Computed values

[PBEsol] Ca2PoTe (space group P4/mmm): highest Gamma-point phonon wavenumber of the calculated cell = 169.7 1/cm, alloy formation enthalpy from the Fm-3m parent compounds CaPo and CaTe = 5.917 meV per atom
[PBEsol+D3] InAl2As2Sb (space group P3m1): direction-averaged hole mass mh (harmonic mean) = 0.145 m₀, Voigt–Reuss–Hill shear modulus = 30.82 GPa, Hill-averaged Young's modulus = 79.31 GPa, elastic tensor component C11 = 109.0 GPa, elastic tensor component C12 = 40.85 GPa
[PBEsol] NiPtPd8Bi2 (space group C2/m), at 6 GPa: volume = 15 Å³/atom
[AM05] Al2Se5 (space group I4/m), +1% strain applied along the [100] axis: ΔE vs. the undeformed cell = 0.243 meV per atom, uniaxial stress (tension positive) = 0.413 GPa
[HSE06+D3] Sc4SeS3Cl4 (space group Fmm2): highest Gamma-point phonon wavenumber of the calculated cell = 346.2 1/cm, alloy formation enthalpy from the Pmmn parent compounds ScSCl and ScSeCl = 4.078 meV per atom
[r2SCAN+D3(BJ)-ATM] Fr5CuO2S (space group P4/mmm): electron band mass = 0.44 m₀
[SevenNet-l3i5 (machine-learned potential)] BaYF5 (space group P4/mmm), -1.5% biaxial strain in the (001) plane: ΔE vs. the undeformed cell = 4.035 meV per atom, average in-plane stress (tensile positive) = -3.003 GPa
[PBEsol] NbZn3Pt4 (space group I4/mmm): isotropic aggregate VP = 4.435 km/s, isotropic aggregate VS = 2.043 km/s, elastic Debye temperature θD = 279.8 K
[PET-MAD-S 1.6 (machine-learned potential)] LiClF6 (space group R-3) (remark: doubtful: it relaxed to a cell whose proportions differ from the given one's by over 8%): elastic tensor component C44 = 6.57 GPa, νH = 0.279, isotropic aggregate VP = 2.996 km/s, isotropic aggregate VS = 1.659 km/s, elastic Debye temperature θD = 232.2 K
[r2SCAN] Na2PdC2 (space group P-3m1): mean κ_lat (T = 300 K) = 5.459 W m⁻¹ K⁻¹, in-plane (⊥ c) lattice thermal conductivity at 300 K = 1.947 W m⁻¹ K⁻¹, κph ∥ c at 300 K = 12.48 W m⁻¹ K⁻¹, average κL at 300 K (isotopically pure) = 5.537 W m⁻¹ K⁻¹
[PBEsol] InAlSTe (space group Pm): volume = 26 Å³/atom
[PBEsol] Sc2Se3 (space group R-3): lowest q = 0 optical phonon frequency ν_opt (minus sign if imaginary) = 90.65 1/cm
[LAK] Ru4AlGe3 (space group Im-3m): volume = 14 Å³/atom
[r2SCAN] wurtzite GaP, +0.8% strain applied along the [11-20] axis: volume = 20 Å³/atom [experiment: unstrained GaP (F-43m): volume = 20.24 Å³/atom (diffraction)]
[MACE-MPA-0 (machine-learned potential)] TaFeIrZn (space group F-43m): Voigt–Reuss–Hill shear modulus = 70.00 GPa, Hill-averaged Young's modulus = 190.1 GPa, elastic tensor component C11 = 265.3 GPa, elastic tensor component C12 = 201.6 GPa, elastic tensor component C44 = 117.7 GPa, νH = 0.358
[SevenNet-l3i5+D3(BJ) (machine-learned potential)] CsSr2O6I (space group R-3): Voigt–Reuss–Hill shear modulus = 24.03 GPa, Hill-averaged Young's modulus = 62.67 GPa, elastic tensor component C11 = 107.4 GPa, elastic tensor component C12 = 51.53 GPa, elastic tensor component C13 = 20.32 GPa, elastic tensor component C33 = 89.49 GPa
[HSE06] InAgZn (space group P-6m2): lowest q = 0 optical phonon frequency ν_opt (minus sign if imaginary) = 17.87 1/cm
[WC] MgBeCu2F8 (space group P-1): magnetization M = 0.2 μB/atom
[PET-OMAD-S (machine-learned potential)] ordered Ta0.5Nb2.5In (space group I4/mmm): volume = 18 Å³/atom
[PET-OMAD-S (machine-learned potential)] SiSn (space group P-6m2), +1% biaxial strain in the (0001) plane: mean κ_lat (T = 300 K) = 32.64 W m⁻¹ K⁻¹, in-plane (⊥ c) lattice thermal conductivity at 300 K = 34.64 W m⁻¹ K⁻¹, κph ∥ c at 300 K = 28.64 W m⁻¹ K⁻¹, average κL at 300 K (isotopically pure) = 37.43 W m⁻¹ K⁻¹
[PBEsol] LaPtSn (space group P-6m2), (11-20) in-plane biaxial strain of -2.4% (remark: without LO-TO splitting): top zone-centre optical mode = 180 1/cm
[PBEsol] ordered Sn0.25Si0.75 (space group Pmma), -1% strain applied along the [001] axis: DOS near EF (about ±0.2 eV) = 0.148 states/eV per atom, ΔE vs. the undeformed cell = 0.584 meV per atom, uniaxial stress (tension positive) = -0.731 GPa
[r2SCAN] RbK2TlBr4 (space group P2/m), (001) in-plane biaxial strain of +1.2% (remark: without LO-TO splitting): top zone-centre optical mode = 127 1/cm
[LDA] Ag2Al (space group Cmmm): lowest q = 0 optical phonon frequency ν_opt (minus sign if imaginary) = 71.62 1/cm